PdNiAuZn (P4222) / PBE / volume 14.3 Å³ per atom
matlockite ClFPb, 1 GPa / PBEsol / volume 20.3 Å³ per atom [lab value: ClFPb (P4/nmm) at ambient pressure: volume = 20.31 Å³/atom (diffraction)]
HfMg2O6Sn (I4/m) / PBE / volume 12.3 Å³ per atom
CaO / r2SCAN / volume 13.8 Å³ per atom [lab value: volume = 13.91 Å³/atom (diffraction)]
Hg4STe3 (P-4m2) / PET-MAD-S 1.6 (machine-learned potential) / volume 33.0 Å³ per atom
N6Nb4TaZr (C2/m), 2.5 GPa / PET-OMat-S (machine-learned potential) / volume 11.1 Å³ per atom
CuAu-type BiLi / PBE / volume 24.2 Å³ per atom
CdGa4MgO8 (F-43m) / PBEsol / volume 11.0 Å³ per atom
AlCdClS2 (P2/m), 4.5 GPa / SevenNet-l3i5 (machine-learned potential) / volume 21.2 Å³ per atom
Bi2Mg3 (Pn-3m) / PBEsol / volume 30.9 Å³ per atom
Cd2STe (R3m) / RPBE / volume 32.4 Å³ per atom
Ca3SiTe (P-6m2) / r2SCAN+SOC / volume 30.3 Å³ per atom